First-principles data

formula, space group, case, method, cell volume per atom [Å^3/atom], lab value
Sc₃AlN₄, "R3̄m, No. 166", +0.75% equibiaxial strain in (101̄0), PET-MAD-S 1.6+D3(BJ) (machine-learned potential), 10.5, -
rock-salt LuS, "Fm3̄m, No. 225", -, PET-MAD-S 1.6 (machine-learned potential), 19.4, volume = 18.85 Å³/atom (diffraction)
HfTiB₄, "P6/mmm, No. 191", +3.6% [0001] uniaxial strain, MACE-MPA-0 (machine-learned potential), 9.6, -
YAg₂B₂C, "I4/mmm, No. 139", -, DFT (PBEsol), 13.3, -
Ga₂AsSb, "Pmc2₁, No. 26", -, SevenNet-0+D3(BJ) (machine-learned potential), 25.6, -
NiGe, "P6₃/mmc, No. 194", -, DFT (PBEsol), 13.6, NiGe (Pnma): volume = 13.40 Å³/atom (diffraction)
Li₃Sb, "P4/mmm, No. 123", -, AM05, 18.0, Li3Sb (Fm-3m): volume = 17.75 Å³/atom (diffraction)
SrMgCl₄, "R3̄m, No. 166", -, DFT (PBE), 25.3, -
BaMg₂Bi₂, "P3̄m1, No. 164", -1.5% equibiaxial strain in (0001), DFT (PBE), 34.2, unstrained BaMg2Bi2 (P-3m1): volume = 33.63 Å³/atom (diffraction)
HfZr₂Se₆, "Immm, No. 71", -, MACE-MPA-0 (machine-learned potential), 23.3, -
KTi₂VF₁₀, "Fdd2, No. 43", -, PBE+U, 15.7, -
wurtzite SiGe, -, -, SCAN, 21.1, -